DFT results

hybrid DFT (HSE06) run on BaYNi2Si2 (P4mm) (remark: doubtful: it relaxed to a cell whose proportions differ from the given one's by over 8%) finished: volume = 22.0 Å³/atom
DFT (PBEsol) run on CoTe5 (P2/m), at 1 GPa finished: longest distance from Te to its first shell of neighbours = 3.184 Å, change in volume = -1.921 %
r²SCAN-L run on hcp potassium metal finished: volume = 72.5 Å³/atom; vs lab value: K (Im-3m): volume = 71.77 Å³/atom (66 K, diffraction)
DFT (r2SCAN) run on ZnTl2SiTe4 (I-42m, tetragonal) finished: volume = 31.3 Å³/atom
PET-OMat-S (machine-learned potential) run on GaIn4PAs4 (R3m, rhombohedral), under biaxial strain of +1.5% in the (0001) plane finished: energy relative to the unstrained cell = 4.259 meV/atom, mean in-plane stress, positive in tension = 1.580 GPa
WC run on ZnPt2La2 (Immm, orthorhombic) finished: calculated band gap = 0.00 eV
AFQMC run on GaCsPH (P3m1, trigonal) finished: cohesive energy = 2.854 eV/atom
TM run on Al4CN2O (I-42m, tetragonal), at 9 gigapascals finished: volume = 10.3 Å³/atom